Relaxed structures from a DFT study of interstitial Ar in PbZrO3 (Pbam)

They can include metastable forms and reference structures, such as a clean host or a free molecule. Learned potentials proposed many of the starting structures, and made any amorphous part.

A periodic cell (ArO48Pb16Zr16), relaxed in r2SCAN with forces of up to 0.14 eV/Å left:
81
Lattice="-5.9157 0 8.2202 5.9157 0 8.2202 0 11.8259 0" pbc="T T T"
O 0.118 2.901 1.898
O -0.168 9.008 1.926
Zr 1.411 4.525 2.032
Zr -1.434 7.432 2.054
O -0.026 5.948 2.173
O 0.068 0.078 2.396
O -1.517 1.78 4.109
Pb 0.81 1.917 4.107
O 1.609 4.261 4.108
Pb -1.835 4.527 4.104
Pb 1.799 7.465 4.111
O -1.694 7.769 4.109
O 1.34 9.977 4.108
Pb -1.061 10.341 4.11
O 0.069 0.078 5.823
O -2.957 5.892 5.755
O 2.942 5.931 5.892
O -0.022 5.951 6.048
Zr -1.576 1.449 6.203
Zr 1.412 4.524 6.184
Zr -1.433 7.432 6.164
Zr -4.384 10.347 6.191
Zr 1.5 10.373 6.219
O -2.936 11.778 6.182
O 0.117 2.902 6.321
O -0.171 9.01 6.289
O 3.108 3.033 6.355
O -3.166 8.715 6.442
O 2.782 8.745 6.403
O -2.807 3.06 6.473
O 3.028 11.746 6.633
Pb 1.316 1.474 8.052
Pb 4.539 10.393 8.107
O -1.093 1.161 8.198
O 4.823 1.161 8.24
Pb -1.739 4.381 8.224
Pb 4.177 4.377 8.21
O -4.133 4.801 8.213
O 1.785 4.8 8.222
O -1.78 7.045 8.202
O 4.137 7.043 8.236
Pb 1.739 7.442 8.187
O -4.848 10.61 8.187
O 1.068 10.611 8.249
Pb -4.178 7.445 8.255
Pb -1.376 10.398 8.333
Pb -4.598 1.476 8.384
O -2.892 11.752 9.804
O 0.164 2.844 9.928
O 3.112 3.063 9.966
O -3.132 8.749 10.035
O 2.754 8.719 9.992
O -2.807 3.036 10.082
Zr 4.339 1.448 10.234
Zr -1.426 1.497 10.233
Zr -1.425 7.32 10.237
O -0.189 8.97 10.172
Zr 1.531 10.347 10.247
Zr -4.416 10.374 10.219
Zr 1.425 4.406 10.262
O 2.978 11.779 10.254
O -0.012 5.863 10.397
O -2.979 5.936 10.544
O 2.955 5.897 10.683
O -0.007 11.822 10.669
Ar -2.852 0.298 12.329
Pb 1.19 1.424 12.328
O -1.013 2.104 12.329
O 1.627 4.036 12.328
Pb -1.769 4.436 12.327
Pb 1.807 7.338 12.333
O -1.652 7.606 12.329
Pb -0.952 9.956 12.33
O 1.429 9.997 12.329
O -0.006 11.821 13.985
O -0.008 5.866 14.255
Zr -1.425 1.495 14.424
Zr 1.426 4.405 14.393
Zr -1.425 7.318 14.421
O -0.191 8.972 14.485
O 0.164 2.843 14.728

A periodic cell (ArO48Pb16Zr16, charge +2), relaxed in r2SCAN with forces of up to 0.17 eV/Å left:
81
Lattice="-5.9157 0 8.2202 5.9157 0 8.2202 0 11.8259 0" pbc="T T T"
O 0.058 2.926 2.011
Zr -1.403 7.424 2.027
O -0.215 9.096 2.022
O 0.068 5.993 2.233
O 0.198 0.286 2.561
Ar 2.717 0.824 4.091
O -1.693 1.806 4.098
Pb 0.439 2.001 4.1
O 1.634 3.815 4.098
Pb -1.805 4.656 4.099
Pb 1.743 7.513 4.08
O -1.701 7.687 4.097
O 1.479 10.049 4.096
Pb -1.083 10.306 4.08
O 0.206 0.296 5.644
O 2.977 5.853 5.708
O -2.894 5.822 5.838
O 0.059 5.989 5.96
Zr -1.659 1.43 6.245
O 0.056 2.934 6.186
Zr 1.472 4.528 6.179
Zr -1.405 7.429 6.162
O -0.204 9.088 6.185
Zr -4.41 10.333 6.187
Zr 1.563 10.382 6.163
O -2.853 11.664 6.162
O -3.203 8.654 6.353
O 2.725 8.704 6.389
O 3.115 3.002 6.46
O 3.182 11.655 6.45
O -2.912 2.966 6.558
Pb 1.3 1.506 8.025
Pb 4.547 10.363 8.092
O -1.083 1.106 8.166
O 4.831 1.103 8.249
Pb -1.737 4.378 8.181
Pb 4.18 4.376 8.225
O -4.17 4.824 8.234
O 1.75 4.829 8.18
O -1.783 7.083 8.21
O 4.132 7.081 8.204
Pb -4.192 7.452 8.188
Pb 1.72 7.455 8.226
O -4.817 10.616 8.217
O 1.104 10.631 8.196
Pb -1.363 10.364 8.316
Pb -4.614 1.513 8.359
O 0.126 2.9 9.835
O 3.007 2.967 9.859
O -2.801 3.001 9.953
O -3.2 8.696 10.034
O -2.729 11.647 9.963
O 2.704 8.649 10.071
O -0.251 9.032 10.148
Zr 4.26 1.431 10.168
Zr -1.385 1.508 10.222
Zr -4.439 4.519 10.235
Zr 1.504 10.341 10.225
Zr -4.348 10.39 10.244
Zr 1.419 4.434 10.258
Zr -1.443 7.36 10.26
O 3.078 11.651 10.264
O -0.015 5.903 10.419
O 0.128 0.071 10.617
O 3.023 5.827 10.583
O -2.934 5.849 10.7
Pb 1.27 1.406 12.321
O -0.964 2.003 12.321
O 1.594 4.063 12.317
Pb -1.601 4.497 12.318
Pb 1.797 7.486 12.301
O -1.66 7.758 12.316
O 1.356 9.988 12.316
Pb -1.082 10.154 12.316
O 0.124 0.067 14.022
O -0.031 5.891 14.216
Zr -1.389 1.506 14.409
Zr 1.417 4.44 14.372
Zr -1.449 7.362 14.371
O -0.25 9.03 14.482
O 0.133 2.892 14.805

A periodic cell (ArO48Pb16Zr16, charge -2), relaxed in r2SCAN with forces of up to 0.12 eV/Å left:
81
Lattice="-5.9157 0 8.2202 5.9157 0 8.2202 0 11.8259 0" pbc="T T T"
O -0.065 8.937 1.71
O -0.248 3.257 1.76
Zr -1.405 1.5 1.96
Zr 1.488 4.531 2.078
O 0.123 6.046 2.127
Zr -1.38 7.403 2.059
O -0.148 11.651 2.225
Pb -1.465 4.167 4.038
O -1.188 1.692 4.099
O 1.287 4.106 4.076
Pb 1.805 7.364 4.13
O -1.662 7.73 4.098
O 1.414 10.118 4.131
Pb -1.227 10.557 4.139
Pb 1.21 1.54 4.772
O -2.858 11.672 5.728
O -3.039 5.981 5.81
O -2.793 3.165 5.865
O 2.866 5.993 5.911
O 2.951 3.042 6.036
O -0.103 11.772 6.002
O -0.044 5.895 6.077
Zr -4.372 10.294 6.082
O 2.89 0.016 6.176
Zr 4.335 1.448 6.245
Zr -4.429 4.475 6.156
Zr 1.455 4.501 6.168
Zr -1.425 7.376 6.157
Zr 1.496 10.3 6.217
Zr -1.716 1.473 6.254
O 0.091 2.79 6.364
O -3.115 8.722 6.394
O -0.127 8.927 6.405
O 2.81 8.776 6.477
Pb -4.823 1.296 7.591
Pb 4.375 4.236 8.152
O 1.662 4.416 8.242
O -4.04 4.616 8.239
O -1.788 7.018 8.235
O 4.145 7.115 8.244
Pb -4.229 7.443 8.203
Pb 1.837 7.481 8.226
O -4.535 10.667 8.196
O -1.426 1.241 8.274
Pb 1.339 1.621 8.256
O 3.744 1.883 8.284
Pb -1.254 10.371 8.291
Pb 4.861 10.379 8.295
O 1.186 10.593 8.272
Pb -1.545 4.519 8.357
O -3.162 8.683 10.045
O 2.85 8.798 10.005
O 0.279 2.709 10.139
O -0.245 9.056 10.132
Ar -4.07 1.674 10.204
O -0.143 5.806 10.228
Zr -1.398 1.489 10.347
O -2.333 3.494 10.28
Zr 1.494 4.484 10.32
Zr -1.45 7.384 10.297
Zr -4.319 10.339 10.305
Zr 1.581 10.37 10.283
O -2.554 11.42 10.429
O 2.931 0.08 10.512
O 0.096 0.046 10.649
O 2.913 5.95 10.559
O 2.975 3.011 10.673
O -3.052 6.037 10.714
Pb 1.525 1.573 12.065
Pb -1.202 10.383 12.187
O 1.085 4.306 12.349
O 1.359 9.916 12.3
O -1.449 1.762 12.376
Pb -1.51 4.281 12.374
Pb 1.85 7.31 12.361
O -1.626 7.742 12.366
O 0.048 0.029 14.073
O 0.043 6 14.449
Zr -1.393 7.401 14.423
O -0.114 3.085 14.66
O -0.115 8.985 14.713

A periodic cell (ArO48Pb16Zr16, charge -1, atomic moments summing to 0.6 μB), relaxed in r2SCAN:
81
Lattice="-5.9157 0 8.2202 5.9157 0 8.2202 0 11.8259 0" pbc="T T T"
O -0.083 8.938 1.686
O -0.257 3.264 1.807
Zr -1.431 1.493 2.035
Zr 1.487 4.518 2.082
O 0.124 6.048 2.144
Zr -1.386 7.392 2.058
O -0.183 11.663 2.187
Pb -1.458 4.198 4.029
O -1.188 1.714 4.123
O 1.305 4.107 4.093
Pb 1.788 7.365 4.112
O -1.655 7.753 4.099
O 1.343 10.127 4.12
Pb -1.203 10.503 4.149
Pb 1.242 1.549 4.789
O -3.03 5.98 5.788
O -2.914 11.708 5.823
O -2.835 3.13 5.901
O 2.859 6 5.904
O -0.111 11.764 5.991
O 2.874 0.035 6.122
O 2.954 3.026 6.087
O -0.054 5.884 6.082
Zr -4.384 10.267 6.102
Zr -1.658 1.476 6.228
Zr 4.341 1.459 6.161
Zr 1.459 4.511 6.174
Zr -1.422 7.379 6.164
Zr 1.498 10.309 6.217
O 0.113 2.786 6.394
O -3.12 8.718 6.393
O -0.127 8.931 6.404
O 2.818 8.79 6.485
Pb -4.666 1.345 7.535
Pb 4.432 4.194 8.142
O 1.698 4.394 8.246
O -4.065 4.599 8.235
O -1.797 7.019 8.234
O 4.138 7.108 8.246
Pb -4.242 7.436 8.222
Pb 1.833 7.493 8.226
O -4.534 10.685 8.206
O -1.448 1.241 8.263
Pb 1.422 1.662 8.261
O 3.978 1.726 8.26
Pb -1.566 4.515 8.332
Pb 4.82 10.311 8.288
Pb -1.258 10.386 8.271
O 1.189 10.618 8.267
O 2.847 8.811 10.004
O 0.273 2.713 10.121
O -3.181 8.678 10.06
O -0.251 9.068 10.14
Ar -4.088 1.658 10.231
O -0.152 5.803 10.23
Zr -1.396 1.485 10.313
O -2.349 3.493 10.262
Zr 1.485 4.496 10.309
Zr -1.456 7.391 10.288
Zr -4.33 10.343 10.284
Zr 1.57 10.383 10.283
O -2.563 11.412 10.429
O 2.899 0.106 10.54
O 0.08 0.052 10.645
O 2.957 2.997 10.649
O 2.915 5.951 10.578
O -3.05 6.032 10.715
Pb 1.506 1.596 12.049
Pb -1.22 10.357 12.153
O -1.46 1.78 12.348
Pb -1.509 4.327 12.309
O 1.078 4.303 12.336
Pb 1.855 7.333 12.347
O 1.336 9.959 12.315
O -1.624 7.746 12.362
O 0.01 0.047 14.224
Zr 1.484 4.504 14.351
O 0.021 5.983 14.45
Zr -1.41 7.388 14.416
O -0.067 3.037 14.661
O -0.121 8.968 14.747

A periodic cell (ArO48Pb16Zr16, charge +1, atomic moments summing to 0.9 μB), relaxed in r2SCAN with forces of up to 0.15 eV/Å left:
81
Lattice="-5.9157 0 8.2202 5.9157 0 8.2202 0 11.8259 0" pbc="T T T"
O 0.081 2.928 1.943
Zr 1.444 4.521 2.019
Zr -1.42 7.418 2.047
O -0.201 9.057 1.992
O 0.03 5.973 2.213
O 0.167 0.201 2.458
Ar 2.854 0.558 4.106
O -1.609 1.772 4.109
Pb 0.596 1.983 4.108
O 1.658 4.067 4.108
Pb -1.84 4.573 4.105
Pb 1.78 7.48 4.11
O -1.696 7.754 4.109
O 1.397 9.992 4.109
Pb -1.067 10.265 4.108
O 0.168 0.202 5.76
O -2.922 5.864 5.777
O 2.973 5.884 5.816
O 0.034 5.977 6.003
Zr -1.626 1.43 6.237
Zr 1.444 4.52 6.198
Zr -1.419 7.418 6.17
O -0.203 9.058 6.227
Zr -4.402 10.329 6.192
Zr 1.531 10.368 6.199
O -2.899 11.715 6.186
O 0.077 2.932 6.272
O 3.109 3.006 6.409
O -3.191 8.676 6.408
O 2.746 8.71 6.405
O -2.844 3.021 6.511
O 3.116 11.676 6.565
Pb 1.306 1.454 8.018
Pb 4.531 10.358 8.107
O -1.084 1.135 8.19
O 4.831 1.132 8.248
Pb -1.728 4.363 8.22
Pb 4.189 4.361 8.213
O -4.134 4.815 8.224
O 1.781 4.815 8.213
O -1.777 7.057 8.21
O 4.138 7.056 8.227
Pb -4.182 7.434 8.222
Pb 1.734 7.434 8.218
O -4.838 10.61 8.209
O 1.079 10.614 8.227
Pb -1.382 10.361 8.333
Pb -4.609 1.456 8.419
O 0.15 2.862 9.897
O 3.077 3.025 9.927
O -2.804 11.681 9.867
O -2.802 3.011 10.029
O -3.166 8.713 10.033
O 2.73 8.681 10.026
Zr 4.29 1.43 10.2
Zr -1.404 1.491 10.238
O -0.228 9.006 10.167
Zr 1.514 10.328 10.246
Zr -4.385 10.368 10.238
Zr 1.422 4.41 10.265
Zr -1.43 7.332 10.257
O 3.011 11.719 10.252
O 0.003 5.888 10.402
O -2.947 5.888 10.62
O 0.051 0.022 10.662
O 2.989 5.869 10.661
Pb 1.223 1.407 12.326
O -0.98 2.061 12.33
O 1.622 4.042 12.329
Pb -1.718 4.434 12.325
Pb 1.803 7.377 12.333
O -1.653 7.683 12.329
O 1.383 9.983 12.329
Pb -1.026 10.072 12.331
O 0.055 0.024 13.994
O 0.009 5.894 14.253
Zr -1.404 1.491 14.419
Zr 1.422 4.409 14.391
Zr -1.43 7.331 14.4
O -0.233 9.01 14.49
O 0.145 2.867 14.765

A periodic cell (ArO48Pb16Zr16, charge -2), relaxed in r2SCAN with forces of up to 0.21 eV/Å left:
81
Lattice="-5.9157 0 8.2202 5.9157 0 8.2202 0 11.8259 0" pbc="T T T"
O -0.311 9.072 1.982
Zr -1.41 1.458 2.11
Zr 1.381 4.457 2.139
Zr 1.442 10.305 2.136
O 0.067 2.891 2.24
Zr -1.452 7.376 2.171
O 0.034 5.996 2.326
O 0.003 0.03 2.561
Pb 1.337 1.502 4.034
O -1.676 1.719 4.204
O 1.675 4.158 4.206
Pb -1.783 4.319 4.202
Pb 1.796 7.303 4.17
O -1.658 7.798 4.218
O 1.305 9.893 4.187
Pb -1.326 10.424 4.158
O 0.014 0.029 5.875
O -2.975 5.942 5.867
O 2.933 5.949 5.991
O 3.119 11.581 5.973
O 0.009 5.961 6.129
Zr 4.474 1.476 6.223
Zr 1.423 4.486 6.218
Zr 4.473 7.351 6.248
Zr 1.502 10.269 6.179
O -2.773 11.55 6.209
Zr -1.525 1.46 6.28
O 0.087 2.91 6.346
Zr -4.479 4.508 6.293
Zr -1.441 7.377 6.251
Zr -4.38 10.3 6.301
O 3.074 3.1 6.513
O -2.678 3.257 6.5
O -3.232 8.63 6.463
O 2.752 8.705 6.52
O -0.2 8.987 6.551
Pb 1.552 1.355 7.524
Pb 1.705 7.422 8.248
O 4.35 1.235 8.285
O -1.294 1.293 8.32
Ar -4.428 1.462 8.306
Pb 4.113 4.329 8.28
O -4.215 4.792 8.32
O 1.726 4.757 8.341
O -1.811 7.064 8.309
O 4.19 7.081 8.317
Pb -4.185 7.433 8.339
Pb 4.609 10.289 8.284
O -4.766 10.383 8.315
Pb -1.154 10.372 8.35
O 1.239 10.659 8.275
Pb -1.706 4.317 8.365
O -0.137 8.914 10.025
O 2.735 8.674 10.059
O -2.896 3.104 10.2
O 3.2 3.214 10.174
O -3.161 8.741 10.158
Zr -1.736 1.416 10.331
O -0.2 3.222 10.342
Pb 1.378 1.498 10.372
Zr 1.412 4.602 10.407
Zr -1.463 7.396 10.37
Zr 1.515 10.219 10.364
O 3.155 11.525 10.482
O -3.127 0.011 10.621
O 0.059 6.062 10.595
O -0.264 11.654 10.557
O -2.963 5.906 10.673
O 2.945 5.966 10.767
Pb -1.696 4.232 12.265
O -1.714 1.777 12.398
O 1.708 4.101 12.435
O -1.698 7.744 12.416
O 1.381 10.037 12.414
Pb 1.758 7.376 12.528
Pb -1.246 10.394 12.551
Pb 1.644 1.59 13.207
O 0.023 0.019 14.149
O 0.103 6.039 14.304
O -0.019 3.007 14.441
O -0.283 9.055 14.583

A periodic cell (ArO48Pb16Zr16, charge +2), relaxed in HSE06 with forces of up to 0.19 eV/Å left:
81
Lattice="-5.9157 0 8.2202 5.9157 0 8.2202 0 11.8259 0" pbc="T T T"
O 0.072 2.913 2.038
Zr -1.393 7.422 2.03
O -0.21 9.087 2.03
O 0.064 5.99 2.215
O 0.19 0.294 2.575
Ar 2.679 0.821 4.094
O -1.667 1.796 4.099
Pb 0.43 2.014 4.099
O 1.611 3.801 4.098
Pb -1.858 4.67 4.098
Pb 1.776 7.54 4.085
O -1.696 7.657 4.097
O 1.469 10.051 4.096
Pb -1.044 10.295 4.08
O 0.198 0.304 5.63
O 2.979 5.843 5.726
O -2.899 5.826 5.857
O 0.059 5.989 5.98
Zr -1.667 1.429 6.241
O 0.068 2.921 6.16
Zr 1.456 4.536 6.173
Zr -1.394 7.428 6.161
O -0.202 9.083 6.175
Zr -4.398 10.345 6.184
Zr 1.571 10.384 6.167
O -2.862 11.681 6.17
O -3.198 8.666 6.341
O 3.127 3 6.448
O 2.727 8.71 6.373
O 3.179 11.651 6.446
O -2.9 2.972 6.538
Pb 1.268 1.524 8.046
Pb 4.577 10.355 8.071
O -1.087 1.137 8.163
Pb -1.783 4.356 8.186
Pb 4.134 4.353 8.218
O -4.179 4.778 8.242
O 1.74 4.782 8.172
O -1.772 7.127 8.213
O 4.144 7.127 8.202
Pb -4.147 7.478 8.181
Pb 1.766 7.477 8.232
O -4.802 10.582 8.219
O 1.116 10.594 8.194
O 4.828 1.135 8.251
Pb -4.648 1.533 8.34
Pb -1.334 10.355 8.337
O 0.14 2.889 9.875
O 3.021 2.977 9.879
O -2.788 3.001 9.965
O -3.194 8.706 10.048
O -2.734 11.647 9.967
O 2.713 8.664 10.08
Zr 4.252 1.431 10.171
Zr -1.394 1.504 10.218
Zr -4.456 4.529 10.24
O -0.243 9.023 10.161
Zr -4.341 10.392 10.241
Zr 1.519 10.351 10.229
Zr 1.409 4.441 10.256
Zr -1.431 7.35 10.262
O 3.065 11.674 10.252
O -0.02 5.898 10.411
O 0.124 0.063 10.584
O 3.015 5.833 10.565
O -2.936 5.843 10.686
Pb 1.218 1.401 12.319
O -0.986 1.961 12.319
O 1.598 4.089 12.317
Pb -1.658 4.474 12.317
Pb 1.831 7.505 12.304
O -1.658 7.744 12.316
O 1.358 10.012 12.316
Pb -1.056 10.133 12.317
O 0.123 0.062 14.054
O -0.028 5.892 14.223
Zr -1.397 1.499 14.414
Zr 1.407 4.446 14.374
Zr -1.435 7.351 14.369
O -0.244 9.022 14.471
O 0.144 2.885 14.763

A periodic cell (ArO48Pb16Zr16, charge +1, net moment 1 μB), relaxed in HSE06 with forces of up to 0.15 eV/Å left:
81
Lattice="-5.9157 0 8.2202 5.9157 0 8.2202 0 11.8259 0" pbc="T T T"
O 0.095 2.925 1.964
Zr 1.434 4.537 2.019
Zr -1.408 7.418 2.045
O -0.2 9.051 2.004
O 0.034 5.979 2.194
O 0.168 0.199 2.437
Ar 2.818 0.549 4.108
O -1.602 1.753 4.109
Pb 0.578 2.002 4.109
O 1.649 4.067 4.108
Pb -1.88 4.584 4.105
Pb 1.814 7.518 4.111
O -1.686 7.723 4.109
O 1.393 9.998 4.109
Pb -1.031 10.252 4.108
O 0.169 0.2 5.782
O -2.92 5.862 5.8
O 2.981 5.875 5.829
O 0.038 5.983 6.023
Zr -1.637 1.421 6.229
Zr 1.434 4.537 6.197
Zr -1.407 7.418 6.172
O -0.202 9.052 6.213
Zr -4.394 10.336 6.187
Zr 1.536 10.374 6.206
O -2.899 11.715 6.188
O 0.091 2.928 6.253
O 3.117 3.003 6.405
O -3.19 8.681 6.386
O 2.743 8.713 6.388
O -2.844 3.014 6.497
O 3.125 11.663 6.562
Pb 1.269 1.478 8.013
Pb 4.56 10.346 8.087
O -1.096 1.167 8.188
Pb -1.775 4.339 8.215
Pb 4.142 4.337 8.219
O -4.144 4.775 8.225
O 1.771 4.775 8.212
O -1.77 7.103 8.213
O 4.146 7.103 8.224
Pb -4.143 7.464 8.22
Pb 1.773 7.463 8.219
O -4.822 10.569 8.208
O 1.095 10.572 8.228
O 4.819 1.164 8.25
Pb -4.647 1.48 8.423
Pb -1.354 10.35 8.353
O 0.149 2.867 9.921
O 3.076 3.018 9.941
O -2.795 11.668 9.872
O -2.795 3.007 10.034
O -3.17 8.717 10.049
O 2.73 8.686 10.048
Zr 4.279 1.421 10.208
Zr -1.411 1.486 10.231
O -0.232 9.004 10.18
Zr -4.38 10.375 10.231
O 3.014 11.718 10.25
Zr 1.41 4.413 10.265
Zr -1.42 7.323 10.261
Zr 1.522 10.335 10.25
O 0.006 5.891 10.396
O 0.062 0.029 10.623
O -2.938 5.879 10.607
O 2.991 5.867 10.638
Pb 1.182 1.403 12.327
O -1.004 2.02 12.33
O 1.621 4.072 12.329
Pb -1.753 4.404 12.324
Pb 1.839 7.394 12.333
O -1.654 7.682 12.329
O 1.375 10.013 12.329
Pb -1.011 10.062 12.331
O 0.064 0.032 14.032
O 0.011 5.896 14.261
Zr -1.411 1.486 14.427
Zr 1.41 4.413 14.391
Zr -1.42 7.322 14.396
O -0.236 9.007 14.476
O 0.145 2.871 14.741

A periodic cell (ArO48Pb16Zr16), relaxed in HSE06 with forces of up to 0.10 eV/Å left:
81
Lattice="-5.9157 0 8.2202 5.9157 0 8.2202 0 11.8259 0" pbc="T T T"
O 0.131 2.903 1.913
O -0.169 9.003 1.939
Zr 1.402 4.543 2.035
Zr -1.421 7.432 2.052
O -0.021 5.954 2.161
O 0.068 0.07 2.359
O -1.501 1.75 4.109
Pb 0.802 1.939 4.108
O 1.614 4.258 4.108
Pb -1.871 4.53 4.104
Pb 1.827 7.498 4.112
O -1.69 7.735 4.109
O 1.33 9.989 4.108
Pb -1.023 10.331 4.11
O -2.956 5.888 5.77
O 0.069 0.07 5.859
O 2.948 5.924 5.914
O -0.017 5.958 6.058
Zr -1.586 1.444 6.19
Zr 1.403 4.541 6.181
Zr -1.42 7.432 6.166
Zr -4.374 10.354 6.184
Zr 1.503 10.379 6.233
O -2.934 11.779 6.187
O 0.13 2.904 6.305
O 3.115 3.028 6.345
O -0.172 9.005 6.275
O -3.161 8.722 6.422
O 2.775 8.746 6.391
O -2.807 3.054 6.454
O 3.03 11.742 6.633
Pb 1.272 1.507 8.042
Pb 4.568 10.391 8.09
O -1.107 1.2 8.192
O 4.808 1.2 8.246
Pb -1.784 4.361 8.217
Pb 4.133 4.357 8.216
O -4.141 4.755 8.216
O 1.776 4.755 8.221
O -1.771 7.087 8.204
O 4.145 7.086 8.233
Pb -4.138 7.476 8.248
Pb 1.778 7.473 8.193
O -4.832 10.559 8.182
O 1.085 10.559 8.254
Pb -4.643 1.508 8.393
Pb -1.346 10.396 8.351
O -2.889 11.748 9.802
O 0.165 2.844 9.951
O 3.112 3.058 9.985
O 2.759 8.726 10.012
O -3.137 8.752 10.045
O -2.799 3.032 10.093
Zr 4.33 1.443 10.246
Zr -1.434 1.49 10.216
Zr -1.417 7.307 10.24
O -0.191 8.965 10.192
Zr -4.413 10.38 10.205
O 2.98 11.78 10.25
Zr 1.412 4.409 10.262
Zr 1.541 10.354 10.254
O -0.01 5.865 10.387
O -2.972 5.929 10.522
O -0.001 0.005 10.631
O 2.956 5.893 10.667
Ar -2.859 0.276 12.328
Pb 1.147 1.428 12.328
O -1.04 2.071 12.329
O 1.625 4.065 12.328
Pb -1.801 4.397 12.325
Pb 1.844 7.341 12.333
O -1.661 7.61 12.329
Pb -0.937 9.933 12.33
O 1.419 10.031 12.329
O 0.001 0.006 14.024
O -0.005 5.868 14.267
Zr -1.433 1.488 14.441
Zr 1.413 4.409 14.394
Zr -1.416 7.305 14.418
O -0.194 8.966 14.466
O 0.164 2.845 14.706

A periodic cell (ArO48Pb16Zr16, charge -1, net moment 1 μB), relaxed in HSE06:
81
Lattice="-5.9157 0 8.2202 5.9157 0 8.2202 0 11.8259 0" pbc="T T T"
O -0.094 8.938 1.733
O -0.261 3.252 1.822
Zr -1.431 1.474 2.027
Zr 1.453 4.54 2.082
O 0.104 6.042 2.118
Zr -1.387 7.393 2.059
O -0.175 11.675 2.194
Pb -1.504 4.151 4.037
O -1.229 1.706 4.129
O 1.351 4.163 4.093
Pb 1.833 7.358 4.106
O -1.66 7.708 4.101
O 1.328 10.141 4.123
Pb -1.161 10.497 4.168
Pb 1.193 1.547 4.796
O -3.046 5.991 5.832
O -2.831 3.136 5.927
O 2.856 6.003 5.936
O -2.906 11.694 5.863
O -0.105 11.773 5.997
O 2.862 0.041 6.107
Zr 4.32 1.456 6.138
O 2.951 3.021 6.098
O -0.045 5.901 6.106
Zr -4.384 10.27 6.097
Zr -1.684 1.468 6.24
Zr 1.456 4.527 6.171
Zr -1.411 7.373 6.16
Zr 1.511 10.315 6.211
O 0.103 2.801 6.363
O -3.123 8.724 6.369
O -0.151 8.952 6.372
O 2.811 8.792 6.456
Pb -4.692 1.347 7.547
Pb 4.443 4.149 8.144
O 1.674 4.344 8.247
O -4.076 4.589 8.242
O -1.787 7.072 8.236
O 4.144 7.17 8.245
Pb -4.191 7.463 8.213
Pb 1.87 7.531 8.218
O -4.55 10.614 8.213
O -1.429 1.28 8.262
Pb 1.411 1.745 8.252
O 4.01 1.717 8.253
Pb -1.618 4.51 8.336
Pb 4.871 10.282 8.283
Pb -1.204 10.362 8.252
O 1.194 10.554 8.263
O 2.84 8.814 10.031
O -3.18 8.681 10.096
O 0.283 2.707 10.158
O -0.155 5.805 10.244
O -0.258 9.065 10.158
Zr -1.392 1.466 10.305
Ar -4.067 1.676 10.251
O -2.34 3.487 10.257
Zr 1.477 4.515 10.308
Zr -1.447 7.384 10.291
Zr -4.323 10.338 10.29
Zr 1.582 10.386 10.284
O -2.575 11.414 10.426
O 2.884 0.117 10.513
O 0.068 0.04 10.614
O 2.956 2.998 10.63
O 2.9 5.958 10.553
O -3.051 6.033 10.675
Pb 1.503 1.61 12.01
Pb -1.199 10.343 12.113
O -1.452 1.776 12.34
Pb -1.542 4.307 12.269
O 1.129 4.318 12.341
O 1.324 10.004 12.313
Pb 1.892 7.324 12.361
O -1.635 7.71 12.362
O 0.001 0.055 14.274
Zr 1.468 4.507 14.355
Zr -1.4 7.38 14.416
O 0.004 5.965 14.459
O -0.062 3.026 14.676
O -0.118 8.956 14.711

A periodic cell (ArO48Pb16Zr16, charge -2), relaxed in HSE06 with forces of up to 0.12 eV/Å left:
81
Lattice="-5.9157 0 8.2202 5.9157 0 8.2202 0 11.8259 0" pbc="T T T"
O -0.074 8.942 1.75
O -0.257 3.25 1.774
Zr 1.458 4.555 2.08
O 0.097 6.036 2.108
Zr -1.377 7.409 2.06
O -0.141 11.667 2.236
O -1.214 1.684 4.099
Pb -1.517 4.125 4.051
O 1.322 4.159 4.075
Pb 1.849 7.352 4.128
O -1.668 7.686 4.101
O 1.397 10.133 4.132
Pb -1.192 10.562 4.155
Pb 1.163 1.543 4.772
O -3.047 5.984 5.847
O -2.846 11.658 5.755
O -2.807 3.147 5.892
O 2.86 5.994 5.929
O 2.958 3.041 6.034
O -0.092 11.781 5.998
O -0.037 5.906 6.101
Zr -4.366 10.29 6.072
O 2.887 0.022 6.167
Zr 4.325 1.448 6.235
Zr 1.452 4.509 6.168
Zr -1.411 7.372 6.157
Zr 1.508 10.307 6.21
Zr -1.727 1.461 6.265
O 0.086 2.803 6.335
O -3.116 8.722 6.379
O -0.139 8.94 6.389
O 2.805 8.778 6.452
Pb -4.855 1.278 7.585
Pb 1.34 1.686 8.247
Pb 4.367 4.207 8.155
O 1.653 4.371 8.243
O -4.05 4.606 8.247
O -1.781 7.059 8.238
O 4.152 7.165 8.242
Pb -4.179 7.469 8.204
Pb 1.873 7.508 8.223
O -4.55 10.615 8.197
O -1.423 1.282 8.272
O 3.744 1.902 8.281
Pb -1.205 10.34 8.287
Pb 4.906 10.359 8.29
O 1.189 10.553 8.266
Pb -1.599 4.516 8.379
O 2.848 8.805 10.018
O -3.157 8.694 10.066
O -0.243 9.051 10.136
Zr 4.503 1.492 10.173
Ar -4.061 1.686 10.189
O 0.286 2.707 10.173
O -0.145 5.81 10.234
Zr -1.397 1.476 10.343
O -2.327 3.485 10.29
Zr 1.487 4.498 10.322
Zr -1.441 7.383 10.301
Zr -4.31 10.335 10.313
Zr 1.593 10.373 10.28
O -2.567 11.428 10.437
O 2.921 0.09 10.489
O 2.9 5.959 10.537
O 0.083 0.035 10.628
O 2.973 3.011 10.665
O -3.058 6.045 10.669
Pb 1.512 1.585 12.034
Pb -1.17 10.389 12.17
O 1.356 9.949 12.292
O -1.439 1.754 12.373
Pb -1.546 4.252 12.363
O 1.128 4.329 12.354
Pb 1.885 7.292 12.375
O -1.636 7.71 12.367
O 0.046 0.02 14.08
Zr 1.468 4.478 14.383
Zr -1.381 7.392 14.424
O 0.029 5.982 14.459
O -0.11 3.075 14.664
O -0.108 8.97 14.676
